We ran PET-OMat-S (machine-learned potential) on a 2D sheet of monoclinic TaHfSe4 in P2/m, #10 (1 layer) (remark: doubtful: it includes the strain energy of another functional's geometry) and found that its formation enthalpy is -1.0 eV/atom. We ran r2SCAN+rVV10 on orthorhombic AlGaZnO4 in Imma, #74 and found that its formation enthalpy is -2.5 eV/atom. When trigonal W2Ta2S3TeSe4 in P3m1, #156 is calculated with MACE-MPA-0 (machine-learned potential) (remark: doubtful: it includes the strain energy of another functional's geometry), the formation enthalpy is -0.7 eV/atom. We ran LDA on rhombohedral YSc3O6 in R3, #146 and found that its formation enthalpy is -3.9 eV/atom. When monoclinic ThTe3 in P21/m, #11 is calculated with r2SCAN+rVV10 (remark: doubtful: it includes the strain energy of another functional's geometry), the formation enthalpy is -1.1 eV/atom. When orthorhombic W3Mo in Cmmm, #65 is calculated with r²SCAN, the formation enthalpy is 0.0 eV/atom. We ran MACE-MPA-0 (machine-learned potential) on orthorhombic TiMoCu2 in Pmn21, #31 and found that its formation enthalpy is 0.1 eV/atom. When SrGeTeS6 in P312 is calculated with SevenNet-0 (machine-learned potential), the formation enthalpy is -0.4 eV/atom. We ran PBE+D3(BJ) on TaNI in P3m1 and found that its formation enthalpy is -0.4 eV/atom. When orthorhombic PtNiSi2 in Pmn21, #31 is calculated with PW91 (remark: doubtful: it includes the strain energy of another functional's geometry), the formation enthalpy is -0.6 eV/atom. When orthorhombic MoSi2C3 in Imm2, #44 is calculated with SevenNet-l3i5 (machine-learned potential), the formation enthalpy is 0.2 eV/atom. We ran MACE-MPA-0 (machine-learned potential) on orthorhombic GaAl2N3 in Cmc21, #36 and found that its formation enthalpy is -1.2 eV/atom. When trigonal MoGaSi in P3212, #153 is calculated with PET-OMAD-S (machine-learned potential), the formation enthalpy is -0.4 eV/atom. We ran r²SCAN on NiSi in Pmmn and found that its formation enthalpy is -0.4 eV/atom. Experimentally, NiSi (Pnma) has a formation enthalpy of -86.3 kJ/mol, or -0.447 eV/atom. We ran PET-OMat-S+D3(BJ) (machine-learned potential) on Bi2SbAsSe3Te3 in Pm and found that its formation enthalpy is -0.2 eV/atom. We ran r²SCAN on Sc2AlN3 in C2/m and found that its formation enthalpy is -1.9 eV/atom. When orthorhombic Nb2VSn in Ama2, #40 is calculated with PET-MAD-S 1.6 (machine-learned potential), the formation enthalpy is -0.1 eV/atom. When cubic AlP is calculated with PBE+D3(BJ), the formation enthalpy is -0.6 eV/atom. When it is measured, the formation enthalpy is -167 kJ/mol (zinc blende, 298 K). When Ti3SeS2 in Cm is calculated with PET-MAD-S 1.6 (machine-learned potential), the formation enthalpy is -1.5 eV/atom. When orthorhombic TaW in Cmmm, #65 is calculated with PBE (remark: doubtful: it includes the strain energy of another functional's geometry), the formation enthalpy is 0.0 eV/atom. When monoclinic Ru2GeSi in P21, #4 is calculated with PET-OMAD-S+D3(BJ) (machine-learned potential), the formation enthalpy is -0.6 eV/atom. We ran PBEsol on Y3AlF12 in Im-3m and found that its formation enthalpy is -3.9 eV/atom. We ran r²SCAN on monoclinic Al4InP3Sb2 in Cm, #8 and found that its formation enthalpy is -0.4 eV/atom. When tetragonal In5P4As in I-4m2, #119 is calculated with PBE, the formation enthalpy is -0.2 eV/atom.